First-principles data

Compound  Space group  Case  Theory  Remark  Average volume per atom [Å³ per atom]  experimental value
Sc₂CuAgO₄  P-6m2  -  DFT (LDA)  -  12.7  -
USiS  P4/nmm  -  DFT-PBEsol  -  18.0  volume = 19.59 Å³/atom (diffraction)
BaGa₂B₂Se₇  R32  -  DFT-HSE06  -  32.8  -
Pb₅S₂Se₂Te  R3m  -  DFT-PBEsol  -  28.2  -
LiAgSr₂Te₂F₂  P-4m2  -  PET-MAD-S 1.6 (machine-learned potential)  -  22.5  -
C4H4N8O2  P21/c  -2.4% uniaxial strain along [001]  r2SCAN+D3(BJ)  -  9.8  unstrained C4H4N8O2 (P21/c): volume = 10.03 Å³/atom (153 K, diffraction)
In₂B₃N₃P₂  I-4m2  -  DFT-PBEsol  -  12.7  -
Mn₇Co  R-3m  -  DFT-r2SCAN  -  14.7  -
RhIn₂  Fm-3m  -  rMS-RPBEl  -  21.2  -
La₃LuSc₂O₉  P3m1  -1% biaxial strain in the (0001) plane  DFT-r2SCAN  -  13.9  -
SrBi₂S₄  Cmcm  -  r2SCAN+D3(BJ)  -  25.9  -
C₂₆H₁₀N₄Se₄  P-1  -  rVV10  -  12.2  -
C20H12N4S4  C2/c  at 1 GPa  rVV10  -  10.3  C20H12N4S4 (C2/c) at ambient pressure: volume = 11.37 Å³/atom (293 K, diffraction)
PdNi6Ge4  P3m1  -  MACE-MPA-0 (machine-learned potential)  -  13.3  -
HfZr₃Zn₂Al₆  R3m  -  DFT-r2SCAN  -  17.1  -
AgZn₂GaO₄  Aem2  -  DFT-PBEsol  doubtful: it relaxed to a cell whose proportions differ from the given one's by over 8%  12.6  -
Ca₂CrI₆  P-31m  at 1 GPa  rev-vdW-DF2  -  35.2  -
Cd₂STe  R3m  R3m order with 38% unlike pairs  DFT-PBEsol  -  29.3  -
Mg₂Hg₃Se₄Te  Imm2  -  DFT-PBEsol  -  29.1  -
Ru₄NiCu₅  P3m1  -  MACE-MPA-0 (machine-learned potential)  -  12.8  -
Heusler MnCo₂Ge  -  +1.5% biaxial strain in the (001) plane  DFT-r2SCAN  -  11.6  -
CsCdIrCl₆  P312  -  DFT-PBEsol  -  31.1  -
HMgOF  Pmn21  -  DFT-HSE06  -  8.8  HMgOF (Pnma): volume = 9.10 Å³/atom (diffraction)
NbCr₄Al₃  P4/mmm  -  DFT-HSE06  -  14.8  -